First-principles data

formula & symmetry & system & measured & theory & remark & result \\
\hline
La$_2$BiTh$_2$SbO$_2$NH & Pmm2, orthorhombic & - & - & r2SCAN meta-GGA & - & bulk modulus B$_0$ 88 GPa \\
YZr$_3$S$_6$ & C2/m, monoclinic & - & - & r²SCAN+rVV10 & - & crystal density 4.24 g/cc; signed distance to the hull of all other phases (positive above) 19 meV atom⁻¹; energy of cohesion 6.08 eV per atom; density of states at the Fermi level 0.46 per eV per atom \\
MgB & P63/mmc & no spin & - & r2SCAN meta-GGA & - & ΔE$_f$ 0.23 eV per atom \\
In$_2$ClF$_2$ & I4/mmm, tetragonal & - & - & r²SCAN+rVV10, from the Fermi surface & - & directionally averaged Drude plasma energy 2.59 eV \\
Ge4 Nd1 O12 Sr3 & #229 & - & - & r²SCAN+rVV10, for the best-conducting or the mean polarisation & - & ħω at interband Im ε = 1 (best-conducting or mean polarization) 6.09 eV; lowest plasmon excitation energy (polarization-averaged or polarized along the best-conducting direction) 1.69 eV \\
ScZrP$_2$ & P4/mmm, tetragonal & - & - & r2SCAN meta-GGA & - & ΔE$_f$ -1.63 eV per atom \\
Cs$_2$Bi$_3$Sb & R$\bar{3}$m, rhombohedral & - & - & r2SCAN meta-GGA & - & volume 37.8 A^3/atom \\
NaW$_3$O$_8$ & Pmma, orthorhombic & - & - & r2SCAN meta-GGA & - & ΔE$_f$ -2.22 eV per atom \\
BaWO$_3$F$_2$ & Pmmn, orthorhombic & - & - & HSE06, of the electrons alone, at long wavelengths & - & linear birefringence 0.260; refractive index 1.774 \\
GeO (germanous oxide) & P2$_1$2$_1$2$_1$, orthorhombic & - & - & Boltzmann equation in r²SCAN & - & fraction of the phonon thermal conductivity carried by interband tunneling at room temperature (r2SCAN BTE) 9.02 %; lattice thermal conductivity anisotropy ratio κ$_{max}$/κ$_{min}$ at room temperature (BTE, r2SCAN) 1.06; smallest eigenvalue of the κ$_L$ tensor at room temperature (r2SCAN-BTE) 2.58 W/m·K; average phonon broadening relative to mode frequency at room temperature from the BTE with the r2SCAN functional 2.81 %; average lattice thermal conductivity at room temperature from the Boltzmann transport equation with r2SCAN 2.64 W/m·K \\
NaCuMgTiO$_4$ & P2$_1$/m, monoclinic & - & - & r²SCAN+U & - & ε$_∞$ 4.57; lowest Γ-point optical vibrational wavenumber 62 1/cm; maximum zone-center phonon frequency with LO-TO splitting 765 1/cm; wavenumber of the lowest infrared-active vibration 86 1/cm; static birefringence Δn(0) 6.53 \\
RbBiInF6 & F-43m & - & - & r2SCAN meta-GGA & - & crystal density 4.69 g/cc; signed distance to the hull of all other phases (positive above) 225 meV atom⁻¹; energy of cohesion 3.68 eV per atom; density of states at the Fermi level 0.29 per eV per atom \\
Cs$_3$NbTe$_4$ & Pnma, orthorhombic & - & - & r²SCAN+rVV10 & - & G-modulus 6 GPa; elastic modulus 15 GPa \\
PbPtS$_3$ & Pnma, orthorhombic & - & - & r²SCAN+rVV10 & - & crystal density 8.00 g/cc; signed distance to the hull of all other phases (positive above) 29 meV atom⁻¹; energy of cohesion 4.20 eV per atom \\
B$_6$C & Cmcm, orthorhombic & - & volume = 8.21 Å³/atom (diffraction) & r2SCAN meta-GGA & - & volume 7.7 A^3/atom \\
Mn$_3$Al$_4$Ge$_2$ & Fdd2, orthorhombic & (313) facet & - & r2SCAN meta-GGA & - & E$_{surf}$ 1.13 J m⁻² \\
Ca$_2$Lu$_3$N$_4$ & R$\bar{3}$m, rhombohedral & - & - & r2SCAN meta-GGA & - & calculated E$_{gap}$ 0.00 eV \\
LiBiS2 & Pnma & - & - & r2SCAN meta-GGA & - & volume 23.7 A^3/atom \\
MgZn$_2$O$_3$ & P6$_3$mc, hexagonal & - & - & r²SCAN for the defects, against the other code's G0W0 band edges & - & p-type Fermi-level pinning energy relative to the G₀W₀ valence band maximum 0.75 eV; n-type dopability limit E$_C$ − E$_F$ (E$_C$ from one-shot GW) -1.42 eV \\
Zr$_2$O & Pnnm, orthorhombic & - & - & r2SCAN meta-GGA & - & r2SCAN resistivity of a square wire of width 8 nm at room temperature 42.1 micro-ohm cm \\
Mn3FeNi6 & C2/m & - & - & r2SCAN meta-GGA & - & maximum magnetic moment on an individual atom 3.53 μ_B; magnetic polarization J 0.95 T; unsigned degree of spin polarisation at E$_F$ 33 %; energy of the lowest non-ferromagnetic order relative to the ferromagnetic state -43 meV per magnetic atom \\
LaAcO$_2$Te & Pmmn, orthorhombic & (010) facet & - & r²SCAN+rVV10 & may be polar & E$_{surf}$ 1.72 J m⁻² \\
ZrTi$_3$O$_8$ & P2, monoclinic & - & - & r²SCANh & without LO-TO splitting & top zone-centre optical mode 824 1/cm \\
Cs$_4$ZnGa$_2$SnTe$_8$ & P2, monoclinic & - & - & r2SCAN meta-GGA & - & magnetic moment per atom 0.00 μB per atom \\